{"formula": "TiRuSi", "sg": "No. 46", "measured": "volume = 14.16 Å³/atom (diffraction)", "xc": "PBE", "volume [Å³ per atom]": 14.3}
{"formula": "RbFe2Cl6", "sg": "No. 225", "xc": "r2SCAN+U+rVV10", "volume [Å³ per atom]": 25.3}
{"formula": "La2ZnSi3", "sg": "P-6m2", "xc": "r2SCAN", "volume [Å³ per atom]": 21.9}
{"formula": "VBr2", "sg": "No. 58", "xc": "r2SCAN+U", "volume [Å³ per atom]": 25.6}
{"formula": "GdNiAs", "sg": "F-43m", "xc": "r2SCAN", "volume [Å³ per atom]": 19.0}
{"formula": "Ba4CoO5", "sg": "No. 63", "xc": "r2SCAN+U", "volume [Å³ per atom]": 19.3}
{"formula": "RaCdTl", "sg": "No. 194", "xc": "r2SCAN", "volume [Å³ per atom]": 36.2}
{"formula": "Ti6PtGe", "sg": "No. 200", "xc": "r2SCAN", "volume [Å³ per atom]": 15.9}
{"formula": "Ba2SrHf2O7", "sg": "No. 139", "xc": "r2SCANh", "volume [Å³ per atom]": 15.4}
{"formula": "RbKYNbO5", "sg": "No. 129", "xc": "r2SCAN", "volume [Å³ per atom]": 16.3}
{"formula": "Sc3Pt3AlSi2", "sg": "No. 189", "xc": "r2SCAN", "volume [Å³ per atom]": 16.5}
{"formula": "KTi2F7", "sg": "No. 38", "xc": "r2SCAN+U", "volume [Å³ per atom]": 12.3}
{"formula": "Rb2Ti2O5", "sg": "C2/m", "xc": "r2SCAN+rVV10", "volume [Å³ per atom]": 16.3}
{"formula": "Nb7O11", "sg": "No. 115", "xc": "r2SCAN", "volume [Å³ per atom]": 12.1}
{"formula": "MgP2", "sg": "No. 14", "xc": "r2SCAN", "volume [Å³ per atom]": 22.6}
{"formula": "Pt2GeSiTe2", "sg": "No. 4", "xc": "r2SCAN+rVV10", "volume [Å³ per atom]": 20.2}